When Au$_2$AgZn in P4/mmm is calculated with r2SCAN meta-GGA, the room-temperature resistivity is 5.4 μΩ-cm.

We ran r2SCAN meta-GGA on Nb$_2$RhSi$_2$ in P4/mbm and found that its room-temperature resistivity is 79.4 μΩ-cm.

When IrRh$_3$ in P-6m2 is calculated with r2SCAN meta-GGA, the room-temperature resistivity is 10.7 μΩ-cm.

We ran DFT (PBEsol) on Ca3Au2 in P-3m1 and found that its room-temperature resistivity is 33.2 μΩ-cm.

When RuNi in P-3m1 is calculated with r2SCAN meta-GGA, the room-temperature resistivity is 13.2 μΩ-cm.

We ran r2SCAN meta-GGA on PtPd6Ag in Fm-3m (on the lattice of PtPd6Cu) and found that its room-temperature resistivity is 9.3 μΩ-cm.

We ran DFT (PBEsol) on Zr$_3$NiCu$_2$Al$_3$ in P-62m and found that its room-temperature resistivity is 63.9 μΩ-cm.

We ran DFT (PBEsol) on Mg3Si2 in P4/mbm and found that its room-temperature resistivity is 11.3 μΩ-cm.

When HfRuNiZn in Pmmm is calculated with DFT (PBEsol), the room-temperature resistivity is 13.3 μΩ-cm.

When unstrained IrO2 (P42/mnm) is measured, the resistivity is 30 μΩ cm (295 K). When rutile-type iridium oxide (-1% [110] uniaxial strain) is calculated with r2SCAN meta-GGA, the room-temperature resistivity is 8.3 μΩ-cm.

We ran DFT (PBEsol) on Ti$_4$ZrRh in P4/mmm and found that its room-temperature resistivity is 40.8 μΩ-cm.

We ran DFT (PBEsol) on La$_2$TeS in R3m (in the Y$_2$TeS lattice) (remark: doubtful) and found that its room-temperature resistivity is 25.3 μΩ-cm.

When RuPtAgAl$_3$ in Amm2 (in the RuPtCuAl$_3$ lattice) is calculated with r2SCAN meta-GGA, the room-temperature resistivity is 29.3 μΩ-cm.

When ScTaTi$_2$P$_2$ in I4mm is calculated with r2SCAN meta-GGA, the room-temperature resistivity is 27.9 μΩ-cm.

Experiment gives unstrained Pd (Fm-3m) a resistivity of 11 μΩ cm (bulk value). When palladium (Pd) (under biaxial strain of +1.6% in the (110) plane, other dimensions fixed) is calculated with r2SCAN meta-GGA, the room-temperature resistivity is 11.1 μΩ-cm.

We ran DFT (PBEsol) on NbWAl in I4mm (in the VWAl lattice) and found that its room-temperature resistivity is 35.6 μΩ-cm.

We ran DFT (PBEsol) on MgCu$_2$B$_2$ in I4/mmm and found that its room-temperature resistivity is 16.3 μΩ-cm.

As measured, CoPdO2 (R-3m) has a resistivity of 2100 μΩ cm (delafossite, along c, 298 K). We ran DFT (PBEsol) on palladium cobaltate delafossite and found that its room-temperature resistivity is 4.5 μΩ-cm.

When Ta$_2$HfW$_5$ in Pmm2 is calculated with DFT (PBEsol), the room-temperature resistivity is 61.9 μΩ-cm.

When HfTi3 in Cmcm is calculated with DFT (PBEsol), the room-temperature resistivity is 57.0 μΩ-cm.

When TiAlC$_2$ in P4/mmm (in the HfAlC$_2$ lattice) is calculated with DFT (PBEsol), the room-temperature resistivity is 38.7 μΩ-cm.

We ran DFT (PBEsol) on CaHfCu$_4$Al$_2$ in P-6m2 and found that its room-temperature resistivity is 22.3 μΩ-cm.

When Mg$_3$Ca in Pm-3m (in the Mg$_3$Y lattice) is calculated with r2SCAN meta-GGA, the room-temperature resistivity is 7.2 μΩ-cm.

When ScGe in Cmcm is calculated with r2SCAN meta-GGA, the room-temperature resistivity is 22.1 μΩ-cm.